Calculated properties

PET-OMat-S (machine-learned potential) predicts that InAl2GaP2Sb2 in P1 has an enthalpy of formation of -0.3 eV atom⁻¹.
PET-OMat-S+D3(BJ) (machine-learned potential) gives a two-dimensional (2D) nanosheet of Te2Se (bilayer, one layer rotated by 180°, Te directly above Se) an interlayer binding energy of the bilayer of 0.270 J/m².
r²SCAN gives HfSiC2 in Pmc21 a reciprocal of the direction-averaged inverse hole effective mass of 0.444 m_0.
PBEsol gives ordered Sn0.5Ge0.5O2 in I-4m2, No. 119 an atomic volume of 12 Å³ per atom.
r²SCAN gives ScAg4Sn in F-43m, No. 216 an enthalpy of formation of -0.1 eV atom⁻¹.
PET-MAD-S 1.6 (machine-learned potential) predicts that Hf3Ti3Te4Se2 in R32, No. 155 (superlattice, 1/1 stacking) has a C44 of 97.58 GPa, a Poisson's ratio νH in the Hill approximation of 0.240, an aggregate compressional wave velocity VP of 4.631 km/s, a transverse elastic wave velocity in the polycrystal of 2.707 km/s and an elastic-constant Debye temperature TD of 324.0 K.
r²SCAN+rVV10 predicts that TiNiPt2Al2 in Amm2, No. 38 has a theoretical Eg of 0.0 eV.
PET-OMat-S (machine-learned potential) gives CrWB8 in Pmn21 (2 + 2 superlattice) an atomic volume of 8 Å³ per atom.
PBEsol gives Pt2InGaSi2 in P-4m2, No. 115 (superlattice, 1/1 stacking) a N(E) within ~0.4 eV of EF of 0.334 states/eV per atom.
PBEsol gives rock-salt vanadium carbide in Fm-3m, No. 225 an atomic volume of 9 Å³ per atom. In experiments on VC (Fm-3m), the volume is 9.14 Å³/atom (diffraction).
MACE-MPA-0 (machine-learned potential) gives BaAg2Sb2 in I4/mmm, No. 139 an atomic volume of 28 Å³ per atom.
HSE06+D3 gives 1T-SnSe2 in P-3m1 a unit-cell edge length a of 3.813 Å, a c lattice constant of 6.330 Å, a ρ_calc of 5.763 g/cm³, an average nearest-neighbor distance of 2.699 Å and an average bond length from Se to its 3 closest atoms of 2.699 Å. Experimentally, it has a = 3.811, c = 6.137 Å (powder X-ray diffraction) and a density of 6.01 g/cm³ (trigonal).